Calculated properties

Rh4FeGe3 in Pbam; DFT (PBE); atomic volume 14.2 A^3/atom
ZrN in Fm-3m, on the lattice of TiN; DFT (PBEsol) (remark: without LO-TO splitting); highest optical phonon frequency at Γ 743 cm⁻¹
R-Nb2O5 in C2/m, +2% biaxial strain in the (001) plane; DFT (PBE) (remark: doubtful); strain energy per atom 12.89 meV/atom
Ge3Si11 in Imm2; GFN1-xTB (tight binding); atomic volume 22.5 A^3/atom
CSi2O6 in C222; DFT (PBE) (remark: doubtful); reciprocal of the direction-averaged inverse hole effective mass 2.507 mₑ
AlBAs2 in P3m1, on the lattice of GaBAs2; DFT (PBE); average nearest-neighbor distance 2.218 angstrom; mean distance d_avg of the 4 nearest atoms from the Al site 2.391 angstrom
Cd3STe2 in Cm, -1.2% biaxial strain in the (001) plane; DFT (PBE) (remark: doubtful: the gap is so narrow that the bands may be inverted); reciprocal of the direction-averaged inverse hole effective mass 0.127 mₑ
fcc Fe in Fm-3m; SevenNet-l3i5 (machine-learned potential) (remark: not the ground state); atomic volume 10.7 A^3/atom [experiment: volume 11.89 Å³/atom (diffraction)]
ordered Cd0.5Zn0.5Te in R3m; PET-MAD-S 1.6 (machine-learned potential); lowest optical-branch frequency at the BZ center (negative for an imaginary mode) 38.16 cm⁻¹
CdPb5Te6 in C2/m; GFN1-xTB (tight binding); atomic volume 30.1 A^3/atom
ordered Sn0.5Si0.5 in Pmma; GFN1-xTB (tight binding); atomic volume 26.9 A^3/atom
GeSi4 in R3m, +3% uniaxial strain along [0001]; GFN1-xTB (tight binding); atomic volume 22.8 A^3/atom
Ru2Mo2CP3 in P3m1, +1.5% biaxial strain in the (0001) plane; r2SCAN meta-GGA; (0001) out-of-plane strain -1.030 %
Ge2BiSbTe5 in R3m, -0.8% biaxial strain in the (0001) plane; rev-vdW-DF2; strain energy per atom 1.149 meV/atom; mean in-plane normal stress in the tension-positive convention -0.649 GPa
Sr2OCl2 in Cmmm, at 3 GPa; revPBE; CBM effective mass 0.68 mₑ
ordered Sn0.25Si0.75O2 in C2; MACE-MPA-0+D3(BJ) (machine-learned potential) (remark: without LO-TO splitting); highest optical phonon frequency at Γ 1123 cm⁻¹